[r2SCAN] KSc5Ir4Ag2 in P4/mmm: volume = 19 Å³ per atom
[r2SCANh] Al4Si33C36 in P1, triclinic: volume = 10 Å³ per atom
[r2SCAN+rVV10] CuTe (copper monotelluride) in P4/nmm, tetragonal: volume = 23 Å³ per atom; vs experimental value: CuTe (Pmmn): volume 21.37 Å³/atom (diffraction)
[r2SCAN+rVV10] Na2Ba2O3 in P63/mmc, hexagonal: volume = 18 Å³ per atom